DFT results

formula; space group; case; expt.; theory; result
ZrRuBi intermetallic; P-62m; at 4 GPa; -; GGA-PBEsol; change in volume -2.375 %
A15 AlMo3; -; (001) plane strained biaxially by +2.4%, remaining dimensions unchanged; -; PET-OMAD-S (machine-learned potential); "energy relative to the unstrained cell 28.14 meV/atom; mean in-plane stress, positive in tension 11.93 GPa"
yttrium chromium iridium boride (YCrIr3B); P6/mmm; -; -; GGA-PBE; volume 15.3 Å³ per atom
HfZrC2; P4/mmm; -; -; DFT-LDA; volume 12.2 Å³ per atom
HfZrTi2O8; Pm; -1.5% uniaxial strain along [010]; -; WC; mean electron effective mass 1.76 electron masses
tin tungsten oxide (SnWO5); Pmc21; -; -; GGA-PBEsol; mean electron effective mass 0.55 electron masses
cubic zirconium dioxide; -; at 3 GPa; ZrO2 (Fm-3m) at ambient pressure: volume 11.34 Å³/atom (diffraction); MACE-MPA-0 (machine-learned potential); volume 11.3 Å³ per atom
AlAsGaP; Pm; under uniaxial strain of -3% in the [010] direction; -; GLLB-SC; mean electron effective mass 0.32 electron masses